First-principles data

Task: estimate the HISS result for CdNiRhSc (#216) (remark: without LO-TO splitting).
Answer: highest-frequency Γ mode without LO–TO splitting 228 cm^-1

Q: What does r²SCAN give for IrMnP₂Sr (#119)?
A: The elastic stiffness constant C33 is 95.31 GPa, the elastic stiffness constant C44 is 36.46 GPa, the νH is 0.271, the longitudinal acoustic velocity (polycrystalline average) is 4.735 km s⁻¹, the polycrystalline shear wave velocity is 2.656 km s⁻¹ and the elastic-constant Debye temperature TD is 336.8 K.

Task: estimate the rev-vdW-DF2 result for TiSe₂ (titanium(IV) selenide) (#60) (remark: doubtful).
Answer: electronic DOS in a window of about ±0.4 eV centered on the Fermi energy 0.429 states/eV per atom

Q: What does PET-OMAD-S (machine-learned potential) give for Ba2AuP (R-3m)?
A: The Hill-averaged shear modulus GH is 13.99 GPa, the VRH Young's modulus is 35.89 GPa, the elastic stiffness constant C11 is 47.51 GPa, the elastic stiffness constant C12 is 14.67 GPa, the elastic stiffness constant C13 is 22.54 GPa and the elastic stiffness constant C33 is 34.38 GPa.

Task: estimate the HSE result for VRuIr2O8 (Immm).
Answer: average volume per atom 10.3 Å³/atom

Q: What does GGA-PBEsol give for AsO₆SnV (#149) (remark: not the ground state)?
A: The electronic DOS in a window of about ±0.2 eV centered on the Fermi energy is 0.428 states/eV per atom, the spin polarization near EF is 79.32 %, the Hill-averaged shear modulus GH is 92.84 GPa, the VRH Young's modulus is 232.4 GPa, the elastic stiffness constant C11 is 329.5 GPa and the elastic stiffness constant C12 is 135.4 GPa.

Task: estimate the r²SCAN result for N₆TiW₅ (#187).
Answer: average volume per atom 10.1 Å³/atom

Q: What does DFT-LDA give for ordered SrS₀.₅Te₀.₅ (#166)?
A: The average volume per atom is 30.0 Å³/atom.

Task: estimate the MS0 result for HfO₆Pb₂Zr (#1).
Answer: E_form -2.65 eV per atom

Q: What does WC give for Ba₂O₆RuSc (#225) (remark: not the ground state)?
A: The electronic DOS in a window of about ±0.2 eV centered on the Fermi energy is 0.304 states/eV per atom, the spin polarization near EF is 41.59 % and the max. atomic spin moment ms is 1.589 μB.
When it is measured, the ordered moment is 2.04 μB (for Ru, 3 K, neutron powder diffraction).

Q: What does PET-OMat-S (machine-learned potential) give for Ag₂Cl₆InNa (#146)?
A: The lowest optical phonon frequency at Γ (imaginary shown as negative) is 30.22 cm^-1.

Task: estimate the revTPSS result for AsO₈VY₂ (#119) (remark: doubtful: it includes the strain energy of another functional's geometry).
Answer: E_form -2.69 eV per atom

Task: estimate the GW (G0W0 from HSE06) result for BrCsF₂ (#58).
Answer: computed smallest direct gap 8.194 eV

Task: estimate the GGA-PBEsol result for AcK₂SbSe₄ (#10).
Answer: polycrystalline shear wave velocity 1.967 km s⁻¹ and elastic-constant Debye temperature TD 207.0 K

Q: What does HSE give for Cl₂Cs₂GeI₂ (#139) (at the lattice parameters of Cs₂SnCl₂I₂)?
A: The computed smallest direct gap is 2.424 eV.

Task: estimate the GGA-PBEsol result for GeSe2 (I-42d) (+1.5% biaxial strain in the (110) plane).
Answer: lowest optical phonon frequency at Γ (imaginary shown as negative) 43.90 cm^-1, average high-frequency dielectric constant 8.083 and orientationally averaged refractive index in the long-wavelength limit 2.843
In experiments on unstrained GeSe2 (phase not stated), the refractive index is 2.83 (at 589 nm, middle principal value).

Q: What does r2SCAN+D3(BJ)-ATM give for MgSb₂ (#33) (remark: doubtful: it includes the strain energy of another functional's geometry)?
A: The E_form is -0.19 eV per atom.

Q: What does GGA-PBEsol give for L12 Ni₃V?
A: The computed band gap Eg is 0.00 eV.

Q: What does GGA-PBEsol give for GaTa₃ (#123)?
A: The electronic DOS in a window of about ±0.2 eV centered on the Fermi energy is 0.501 states/eV per atom.

Task: estimate the GGA-PBEsol result for CdMgSSe (R3m) (-0.75% biaxial strain in the (0001) plane) (remark: without LO-TO splitting).
Answer: highest-frequency Γ mode without LO–TO splitting 360 cm^-1

Q: What does PBEsol+SOC give for AgAl₃FeMn (#139)?
A: The magnetic moment per atom is 0.38 μ_B/atom.

Q: What does DFT-LDA give for BaMnP (P4/nmm) (remark: doubtful: it includes the strain energy of another functional's geometry)?
A: The E_form is -0.77 eV per atom.

Q: What does rVV10 give for InGa2Te2Se (Cm) (+3% biaxial strain in the (001) plane, other dimensions held)?
A: The computed band gap Eg is 0.39 eV.

Q: What does GGA-PBEsol give for Ga₆NP₃Sb₂ (#8)?
A: The longitudinal acoustic velocity (polycrystalline average) is 4.992 km s⁻¹, the polycrystalline shear wave velocity is 2.791 km s⁻¹ and the elastic-constant Debye temperature TD is 336.5 K.

Q: What does HSE give for GaMg (#187)?
A: The computed band gap Eg is 0.00 eV.

Q: What does GGA-PBEsol give for BeLi₂S₄Sn (#82) (at the lattice parameters of Li₂BeSnSe₄)?
A: The lowest optical phonon frequency at Γ (imaginary shown as negative) is 123.3 cm^-1, the average high-frequency dielectric constant is 5.036, the orientationally averaged refractive index in the long-wavelength limit is 2.244 and the birefringence (ne − no) is 0.134.

Q: What does GGA-PBEsol give for F₇KLu₂ (#65)?
A: The E_form is -3.82 eV per atom.

Task: estimate the PET-MAD-S 1.6 (machine-learned potential) result for Pb₃Se₂Sn₂Te₃ (#44) (remark: without LO-TO splitting).
Answer: highest-frequency Γ mode without LO–TO splitting 130 cm^-1

Q: What does MACE-MPA-0 (machine-learned potential) give for Cu₂LiSr (#166)?
A: The E_form is -0.05 eV per atom.

Task: estimate the PET-MAD-S 1.6 (machine-learned potential) result for GeNb₅ (#65).
Answer: Hill-averaged shear modulus GH 46.92 GPa, VRH Young's modulus 127.5 GPa, ω_max(Γ) of the simulation cell 241.5 cm^-1, νH 0.358, longitudinal acoustic velocity (polycrystalline average) 5.005 km s⁻¹ and polycrystalline shear wave velocity 2.351 km s⁻¹

Q: What does HSE give for AuPdSn₄ (#123)?
A: The incompressibility is 78 GPa.

Task: estimate the HSE06+D3(BJ) result for O₉Se₄ (#148) (ε_biax = -3% in the (0001) plane).
Answer: computed smallest direct gap 3.689 eV